Computed values

| crystal | symmetry | system | experiment | theory | remark | result |
|---|---|---|---|---|---|---|
| Zn3STe2 | I-4m2 | - | - | Stillinger-Weber (force field) | - | elastic tensor component C44 32.09 GPa; Hill-averaged Poisson ratio 0.331; speed of sound (longitudinal, polycrystalline) 4.690 km/s; shear sound speed (polycrystalline) 2.358 km/s; elastic Debye temperature θD 267.5 K |
| BaPt2Se3 | P4_12_12 | - | - | SevenNet-l3i5 (machine-learned potential) | - | elastic tensor component C44 8.87 GPa; Hill-averaged Poisson ratio 0.440 |
| CaSn2O3 | P4/nmm | on the lattice of PbSn2O3 | - | rev-vdW-DF2 | - | average nearest-neighbor distance ⟨dNN⟩ 2.215 Å; mean bond length between the Ca site and its 4 nearest neighbours 2.183 Å |
| WRuCo6 | P-6m2 | - | - | DFT (PBE) | - | magnetic moment 0.52 μB per atom |
| MoReS2Se2 | P3m1 | - | - | PET-OMAD-S (machine-learned potential) | doubtful: it includes the strain energy of another functional's geometry | formation energy -0.54 eV/atom |
| Si4C3Ge | Cm | -4.5% uniaxial strain along [100], other dimensions held | - | DFT (PBEsol) | - | average nearest-neighbor distance ⟨dNN⟩ 1.925 Å; minimum first-shell distance around Si 1.856 Å; maximum first-shell bond length around silicon 2.078 Å |
| GeBi2Se2Te2 | R3m | - | - | rVV10 | - | formation energy -0.27 eV/atom |
| rock-salt strontium sulphide | - | - | band gap 4.3 eV (rock salt, indirect) | GW (G0W0 from PBE) | - | computed band gap 4.00 eV |
| HfSiC2 | P6_3mc | - | - | PET-OMat-S (machine-learned potential) | - | incompressibility 160 GPa |
| SnZrNb2S8 | P3m1 | -1.6% biaxial strain in the (0001) plane | - | PBE+D3(BJ) | - | cell volume per atom 19.7 Å³/atom |
| Ti2Ni | Fd-3m | - | volume 15.11 Å³/atom (diffraction) | MEAM (force field) | - | cell volume per atom 15.0 Å³/atom |
| HgCd3S4 | Pm | at 4.5 GPa | - | HSE06@PBE | - | computed minimum direct band gap 1.775 eV |
| Mg2Zn3O5 | Imm2 | +3% biaxial strain in the (010) plane | - | DFT (PBEsol) | doubtful | reciprocal of the direction-averaged inverse hole effective mass 0.729 mₑ |
| InGaAl2P4 | Pm | +1.5% uniaxial strain along [010] | - | DFT (LDA) | - | computed band gap 1.33 eV |
| CsBa2PI2 | P-6m2 | +2.25% shear strain between [0001] and [11-20] | - | PBE+D3 | - | energy relative to the unstrained structure 0.793 meV/atom; tangential stress 0.251 GPa |
| InScO3 | P3m1 | - | - | SevenNet-l3i5 (machine-learned potential) | - | GH 28.15 GPa; modulus of elasticity (Hill average) 78.37 GPa; elastic tensor component C11 227.0 GPa; elastic tensor component C12 131.5 GPa; elastic tensor component C13 69.47 GPa; elastic tensor component C33 146.1 GPa |